Calculated properties

crystal	symmetry	system	method	remark	result	lab value
MoSi2-type Ti2Pd (100)	-	film 7.7 angstroms in thickness	AM05	-	work function 3.08 eV	-
AlIn2P2As	Cm	-	MACE-MPA-0 (machine-learned potential)	-	shear modulus (Hill average) 30.21 GPa; Young's modulus (Hill average) 79.44 GPa; highest zone-centre vibration of the computed cell 399.7 cm⁻¹; energy of mixing from In3P2As and Al3P2As in the Cm structure 16.55 meV/atom	-
Nb2CN	P-3m1	-	PBEsol	-	density of states within about 0.4 eV of the Fermi level 0.401 states/eV per atom	-
ZrTe5	Cmcm	sheet, 2 layers	PET-OMat-S+D3(BJ) (machine-learned potential)	-	cleavage energy 0.35 J/m²	-
InS	P63/mmc	sheet, 3 layers	r2SCAN	-	theoretical smallest direct gap 1.656 eV	bulk InS (orthorhombic, Pnnm): smallest direct gap = 2.58 eV (single crystal, 10 K, optical absorption)
SnSi3Ge4	Cm	neutral Ge vacancy (VGe) (site 8 of 8), 48 atoms per supercell	vdW-DF-cx	-	net spin moment of the cell 0.002 μB; largest spin moment on one atom 0.000 μB	-
CoSO	P3m1	atomically thin sheet, 2 ML	LDA	doubtful	work function 5.43 eV	-
hcp elemental magnesium (0001)	P63/mmc	film 7.7 angstroms in thickness	EAM (force field)	-	surface energy 0.36 J/m²	Mg (P63/mmc): mean surface energy = 0.79 J/m²
α-GeSe	Pnma	-	rev-vdW-DF2	-	volume 23.4 Å³ per atom	volume = 22.57 Å³/atom (diffraction)
α-sodium aluminum dioxide (11-20)	-	film 5.7 angstroms in thickness	optB86b-vdW	-	electron affinity 2.24 eV	-
BaNi2As2	C2/m	-	optB88-vdW	-	volume 20.7 Å³ per atom	-
TiSiO4	F-43m	-	r2SCAN+D3(BJ)-ATM	doubtful	mean electron effective mass 3.82 electron masses	-